First-principles data

CuPd2O4 (Fd-3m) was studied in DFT-HSE06, where its calculated electronic band gap equals 0.00 eV.

LuTiO3Cl (C2/m) was studied in DFT-HSE06, where its calculated electronic band gap equals 4.81 eV.

Within DFT-HSE06, Ba₄SiP₄ (P4̄3n, No. 218) is found to have a calculated electronic band gap of 1.75 eV.

La₅Pb₃Sb (P6₃/mcm, No. 193) was studied in DFT-r2SCAN, where its calculated electronic band gap equals 0.00 eV.

Within DFT-HSE06, Rb₂HgNiF₆ (Fm3̄m, No. 225) is found to have a calculated electronic band gap of 3.52 eV.

Rb₃TlS₃ (C2/m, No. 12) was studied in r²SCAN+rVV10, where its calculated electronic band gap equals 2.21 eV.

Within DFT-HSE06, Rb₂(OH)I (P2₁/m, No. 11) is found to have a calculated electronic band gap of 4.58 eV.

Within DFT-r2SCAN, RbAu(IO₃)₄ (C2, No. 5) is found to have a calculated electronic band gap of 2.64 eV. In experiments on RbAu(IO3)4 (C2), the band gap is 2.5 eV.

HfTi₄In (Cmmm, No. 65) was studied in DFT-r2SCAN, where its calculated electronic band gap equals 0.00 eV.

K₂Co₂PdSe₄ (Fmmm, No. 69) was studied in DFT-r2SCAN, where its calculated electronic band gap equals 0.59 eV.

Ra3Ta2VO9 (P-3m1) was studied in r²SCAN+U, where its calculated electronic band gap equals 1.62 eV.

AlTe (R3̄m, No. 166) was studied in DFT-HSE06, where its calculated electronic band gap equals 1.58 eV.